Calculated properties

With hybrid DFT (HSE06), we obtain for trigonal Ga<sub>2</sub>FeS<sub>4</sub> a computed E<sub>gap</sub> of 1.84 eV. With r2SCAN+rVV10, we obtain for Pt<sub>4</sub>PdSb<sub>2</sub> (#123) a computed E<sub>gap</sub> of 0.00 eV. Calculations on Ca3AlSb3 (Pnma) with DFT (r2SCAN) yield a computed E<sub>gap</sub> of 0.62 eV. As measured, Ca3AlSb3 (Pnma) has a band gap of 0.65 eV. Calculations on PbK<sub>2</sub>O<sub>3</sub> (#36) with hybrid DFT (HSE06) yield a computed E<sub>gap</sub> of 2.79 eV. With DFT (r2SCAN), we obtain for Hf<sub>4</sub>BN<sub>2</sub> (#12) a computed E<sub>gap</sub> of 0.00 eV. Calculations on Al<sub>2</sub>Zn<sub>3</sub>SeS<sub>5</sub> (#1) with hybrid DFT (HSE06) yield a computed E<sub>gap</sub> of 3.60 eV. With hybrid DFT (HSE06), we obtain for InCuCl<sub>4</sub> (#112) a computed E<sub>gap</sub> of 2.87 eV. Calculations on BiLa<sub>3</sub>O<sub>6</sub> (#14) with hybrid DFT (HSE06) yield a computed E<sub>gap</sub> of 4.19 eV. With hybrid DFT (HSE06), we obtain for GeCl (#166) a computed E<sub>gap</sub> of 1.09 eV. Calculations on ZrGd<sub>2</sub>O<sub>5</sub> (#63) with DFT (r2SCAN) yield a computed E<sub>gap</sub> of 4.29 eV. With DFT (r2SCAN), we obtain for YMn2Si2 (I4/mmm) a computed E<sub>gap</sub> of 0.00 eV. Calculations on In<sub>4</sub>PtSr (#63) with r2SCAN+rVV10 yield a computed E<sub>gap</sub> of 0.00 eV. Calculations on RaSc2F8 (C2/m) with DD-RSH-CAM with spin-orbit coupling yield a computed E<sub>gap</sub> of 11.59 eV. With DD-RSH-CAM with spin-orbit coupling, we obtain for ZnBi<sub>2</sub>Cs<sub>2</sub>S<sub>5</sub> (#62) a computed E<sub>gap</sub> of 2.15 eV. With hybrid DFT (HSE06), we obtain for SiP2O7 (P63/m) a computed E<sub>gap</sub> of 8.19 eV. With HSE06+D3, we obtain for AlBe<sub>2</sub>AgTe<sub>4</sub> (#121) a computed E<sub>gap</sub> of 2.33 eV. Calculations on Ga<sub>2</sub>Sr<sub>4</sub>O<sub>7</sub> (#14) with hybrid DFT (HSE06) yield a computed E<sub>gap</sub> of 4.79 eV. With DD-r2SCANH with spin-orbit coupling, we obtain for wakefieldite (VYO<sub>4</sub>) a computed E<sub>gap</sub> of 5.56 eV. As measured, it has a band gap of 3.8 eV. With hybrid DFT (HSE06), we obtain for SrMnSbF (P4/nmm) a computed E<sub>gap</sub> of 1.46 eV. Calculations on VZn<sub>2</sub>N<sub>3</sub> (#36) with G0W0 with spin-orbit coupling yield a computed E<sub>gap</sub> of 2.36 eV. When VZn2N3 (alloy, P63mc) is measured, the band gap is 2.15 eV (film, optical transmittance edge). Calculations on Cs<sub>2</sub>Sb<sub>4</sub>O<sub>11</sub> (#12) with hybrid DFT (HSE06) yield a computed E<sub>gap</sub> of 3.87 eV. Calculations on Cu<sub>2</sub>Y<sub>2</sub>Se (#166) with hybrid DFT (HSE06) yield a computed E<sub>gap</sub> of 0.00 eV. With r2SCAN+rVV10, we obtain for Ta3NbSe2 (P4mm) a computed E<sub>gap</sub> of 0.00 eV. Calculations on W<sub>3</sub>La<sub>2</sub>O<sub>12</sub> (#15) with hybrid DFT (HSE06) yield a computed E<sub>gap</sub> of 5.38 eV. With hybrid DFT (HSE06), we obtain for V<sub>2</sub>SrO<sub>6</sub> (#60) a computed E<sub>gap</sub> of 3.43 eV. Calculations on HgAg<sub>2</sub>GeSe<sub>2</sub>S<sub>2</sub> (#5) with hybrid DFT (HSE06) yield a computed E<sub>gap</sub> of 0.93 eV. With hybrid DFT (HSE06), we obtain for X2 phase Y<sub>2</sub>SiO<sub>5</sub> a computed E<sub>gap</sub> of 6.51 eV. As measured, Y2SiO5 (C2/c) has an optical gap of 6.69 eV (8 K). With hybrid DFT (HSE06), we obtain for Sc<sub>2</sub>OSe<sub>2</sub> (#14) a computed E<sub>gap</sub> of 2.11 eV. Calculations on Lu<sub>2</sub>TeO<sub>6</sub> (#136) with DFT (r2SCAN) yield a computed E<sub>gap</sub> of 3.48 eV. With hybrid DFT (HSE06), we obtain for LuLiSe<sub>2</sub> (#166) a computed E<sub>gap</sub> of 2.52 eV. Calculations on Er2Be2GeO7 (P-421m) with hybrid DFT (HSE06) (remark: 4f levels left out) yield a computed E<sub>gap</sub> of 6.31 eV. Calculations on Pd<sub>3</sub>B (#12) with DFT (r2SCAN) yield a computed E<sub>gap</sub> of 0.00 eV. Experimentally, Pd3B (Pnma) has a band gap of 0 eV (metallic, no gap).